Within PBE, a freestanding sheet of LiSbSe₂ is found to have a calculated band gap of 0.0 eV.
AlP2 (P6/mmm) was studied in PBEsol, where its cell volume per atom equals 15 Å^3/atom.
Within PBE+D3(BJ), GaB₃N₂P₂ (Imm2) ((010)-plane biaxial strain: +1.6%, cell clamped out of plane) is found to have a calculated band gap of 1.4 eV.
Within PBEsol, VFe3N (P4/mmm) (-1% biaxial strain in the (110) plane) (remark: doubtful) is found to have a unit-cell edge length a of 3.657 Å, a c-axis length of 3.794 Å, a D_calc of 7.610 g/cm³, a mean nearest-neighbour distance of 1.989 Å, a distance from vanadium to the closest atom in its first coordination shell of 1.897 Å and a longest V–neighbour distance in the first coordination sphere of 1.897 Å.
WMoS₂Se₂ (P3m1) (under biaxial strain of +3% in the (0001) plane) was studied in PBE0@PBE, where its calculated direct gap Eg,dir equals 2.452 eV. When WMoS2Se2 (alloy, P63/mmc) is measured, the optical gap is 1.74 eV (nanostructure, UV-Vis absorbance).
Within MACE-MPA-0 (machine-learned potential), Zr₃Si₃N₈ (R3) is found to have a frequency of the lowest Γ-point optical mode (negative values denote imaginary frequencies) of 112.7 cm⁻¹.
A freestanding sheet of CrMoO₆ (under an in-plane biaxial strain of -1%) was studied in PBEsol (remark: doubtful), where its electron affinity (EA) equals 7.4 eV.
A sheet of MgZnCl4 was studied in PBE, where its formation enthalpy equals -1.6 eV/atom.
Within PBEsol, InAlAsSb (Pmm2) (uniaxially strained by +3.6% along [001]) (remark: without LO-TO splitting) is found to have a highest-frequency Γ mode without LO–TO splitting of 324 cm⁻¹.
wurtzite ZnS (under biaxial strain of -2.4% in the (0001) plane) was studied in PBE, where its out-of-plane strain normal to (0001) equals 1.390 %.
NaBe₂BO₃F₂ (R32) was studied in SevenNet-l3i5 (machine-learned potential), where its formation enthalpy equals -2.8 eV/atom.
Within GFN1-xTB (tight binding), B2NP (R3m) is found to have a polycrystalline transverse sound velocity of 7.444 km/s and a Debye temperature derived from elastic moduli of 1176 K.
ordered PtGe₀.₂₅Si₀.₇₅ (Pm) (uniaxially strained by -1% along [010]) was studied in MACE-MPA-0 (machine-learned potential), where its energy difference ΔE with respect to the unstrained lattice equals 0.623 meV per atom and its σ (uniaxial, tension positive) equals -1.289 GPa.
B2 RhAl (Pm3̄m) was studied in r2SCAN+rVV10, where its D(E) averaged from about 0.2 eV below to about 0.2 eV above EF equals 0.232 states/eV per atom, its average band velocity magnitude at EF equals 5.684 10⁵ m/s, its Hill shear modulus equals 108.9 GPa, its aggregate Young's modulus Y (VRH) equals 280.2 GPa, its elastic modulus C11 equals 336.7 GPa and its elastic modulus C12 equals 160.7 GPa.
Within PBEsol, SnSi₂O₆ (C2) (under biaxial strain of -1.6% in the (001) plane) is found to have an electron effective mass of 0.55 m0.
Within r2SCAN, InAl₂P₃ (P3m1) (+1.2% shear deformation between [0001] and [11̄00]) is found to have a calculated band gap of 1.6 eV.
Within PBE, Nb5ZrN6 (P-3m1) is found to have a D(E) averaged from about 0.4 eV below to about 0.4 eV above EF of 0.460 states/eV per atom.
Within PBE, low quartz (SiO₂) (under biaxial strain of -0.5% in the (0001) plane) is found to have a unit-cell edge length a of 4.998 Å, a c-axis length of 5.524 Å, a D_calc of 2.505 g/cm³, a mean nearest-neighbour distance of 1.636 Å, a distance from oxygen to the closest atom in its first coordination shell of 1.636 Å and a longest O–neighbour distance in the first coordination sphere of 1.639 Å. Measurements on unstrained SiO2 (quartz, P3221) find a = 4.91, c = 5.41 Å (powder, natural mineral in iron ore, XRD Rietveld refinement). Measurements on unstrained SiO2 (β-quartz (low-temperature form, trigonal), P3121) find a density of 2.65 g/cm³ (293 K).
Within r2SCAN, a sheet of WMoO6 (+1.2% uniaxial strain along a shortest lattice vector) (remark: doubtful) is found to have an electron affinity (EA) of 7.1 eV.
Ti3Ta3C4N2 (P4mm) was studied in PBE, where its calculated band gap equals 0.0 eV.
4H-SiC (P63mc) (-1.5% biaxial strain in the (0001) plane) was studied in PBEsol, where its frequency of the lowest Γ-point optical mode (negative values denote imaginary frequencies) equals 188.1 cm⁻¹ and its direction-averaged optical dielectric constant equals 7.159. Experimentally, unstrained SiC (4H, P63mc) has an electronic permittivity of 6.78 (along c).
cubic perovskite CsCdBr3 (Pm-3m) was studied in BLYP, where its Hill shear modulus equals 9.77 GPa, its aggregate Young's modulus Y (VRH) equals 25.33 GPa, its elastic modulus C11 equals 35.33 GPa, its elastic modulus C12 equals 13.43 GPa and its elastic modulus C44 equals 9.05 GPa. As measured, CsCdBr3 (hexagonal, P63/mmc) has a shear modulus of 4.5 GPa (G44 = G55 component).
Within PBE+D3(BJ), Mg₂AsCl (P3m1) is found to have an electron effective mass of 0.20 m0.
ordered Mg₀.₂₅Zn₀.₇₅O (P3m1) ((0001)-plane biaxial strain: +2.4%, cell clamped out of plane) was studied in PBE0+D3(BJ), where its calculated band gap equals 3.4 eV. Measurements on Mg0.25Zn0.75O (alloy, wurtzite, P63mc) find a band gap of 3.8 eV (film, 300 K, optical absorption).
Cs₂PdAgF₆ (Fm3̄m) was studied in PBEsol, where its formation enthalpy equals -1.9 eV/atom.
Within PET-OMat-S (machine-learned potential), RuMoGeSi₃ (P4mm) is found to have an elastic modulus C44 of 100.9 GPa and a VRH Poisson's ratio of 0.347.
Within PET-MAD-S 1.6 (machine-learned potential), a freestanding sheet of ordered W₀.₅Mo₀.₅Se₂ (uniaxial strain of -0.75% in the sheet plane, transverse to the shortest primitive vector) (remark: without LO-TO splitting) is found to have a highest-frequency Γ mode without LO–TO splitting of 340 cm⁻¹.
Co₇Ge₂Si₂ (P3m1) ((101̄0)-plane biaxial strain: +2%, cell clamped out of plane) was studied in PET-OMat-S (machine-learned potential), where its energy difference ΔE with respect to the unstrained lattice equals 10.31 meV per atom and its mean biaxial stress (tension positive) equals 6.589 GPa.
Ge2Nb3C3Sn2 (R3m) was studied in LDA, where its cell volume per atom equals 17 Å^3/atom.
Within PET-MAD-S 1.6 (machine-learned potential), Zr₂TaNb₂N₅ (R3m) is found to have a K0 of 232 GPa.
Within rigid-ion Morse (force field), Mg₂GeO₄ (P3̄m1) (remark: without LO-TO splitting) is found to have a highest-frequency Γ mode without LO–TO splitting of 883 cm⁻¹. Experimentally, Mg2GeO4 (Fd-3m) has a highest zone-centre phonon of 777 cm⁻¹ (powder, Raman).
Within LDA, AlSb (I4̄m2) is found to have a D(E) averaged from about 0.2 eV below to about 0.2 eV above EF of 0.380 states/eV per atom and an average band velocity magnitude at EF of 11.79 10⁵ m/s.